Calculated properties

Ta₂ScYO₈ [C2]
functional: MACE-MPA-0 (machine-learned potential)
average volume per atom: 12 Å3/atom

zinc-blende cadmium telluride [F4̄3m]
functional: bond-order (force field)
GH: 15.75 GPa
VRH-averaged elastic modulus E: 41.38 GPa
total energy per atom referenced to the wurtzite (B4) structure: 0.00 meV per atom
Voigt-Reuss-Hill Poisson ratio ν_VRH: 0.314
longitudinal sound velocity vl (polycrystalline): 3.149 km/s
transverse acoustic velocity vT in polycrystalline form: 1.641 km/s
experimental value: shear modulus 14.2 GPa, Young's modulus 37 GPa (zincblende), Poisson's ratio 0.41 (zincblende), longitudinal speed of sound 3.4 km/s (zincblende, 300 K), transverse speed of sound 1.7 km/s (zincblende, 300 K)

wurtzite SiGe [P63mc]
functional: PBE0@PBE
calculated Eg^dir: 1.693 eV

PtHfS₄ [P2/m], -4.5% uniaxial strain along [001]
functional: MACE-MPA-0+D3(BJ) (machine-learned potential)
strain energy: 11.76 meV per atom
uniaxial stress (tension positive): -4.201 GPa

B2 NiMn [Pm-3m]
functional: r2SCAN meta-GGA
remark: doubtful
average Fermi velocity: 4.161 10⁵ m/s

CrZr₁₀Sb₅ [I422]
functional: DFT (PBE)
lattice parameter a: 11.19 Å
c: 5.573 Å

potassium arsenite (KAsO₂) [Pbcm], +1% biaxial strain in the (100) plane
functional: DFT (PBEsol)
static dielectric constant κ: 7

As2Te3, sheet, +0.75% uniaxial strain along a shortest lattice vector
functional: HSE06 hybrid DFT
calculated band gap: 1.0 eV

TiHfMgBaO₆ [F4̄3m]
functional: DFT (PBEsol)
remark: without LO-TO splitting
highest phonon wavenumber at q = 0 (without LO–TO splitting): 849 1/cm

WMoN2 [Pmm2]
functional: DFT (PBEsol)
D(E) averaged from about 0.2 eV below to about 0.2 eV above EF: 0.512 states/eV per atom
average Fermi velocity: 5.436 10⁵ m/s
GH: 164.1 GPa
VRH-averaged elastic modulus E: 431.3 GPa
Voigt-Reuss-Hill Poisson ratio ν_VRH: 0.315
longitudinal sound velocity vl (polycrystalline): 6.896 km/s

indium fluoride (InF₃) [R3̄c], started as R32
functional: LAK
remark: doubtful: it includes the strain energy of another functional's geometry
ΔE (vs. R3̄c phase): -0.03 meV per atom

CaPd5 [P6/mmm]
functional: DFT (PBEsol)
lattice parameter a: 5.256 Å
c: 4.382 Å
theoretical density: 9.062 g cm⁻³
average nearest-neighbor distance: 2.708 Å
shortest Pd–neighbor distance in the first coordination shell: 2.628 Å
first-shell Pd bond distance (max.): 2.665 Å
experimental value: a = 5.147, c = 4.224 Å (diffraction)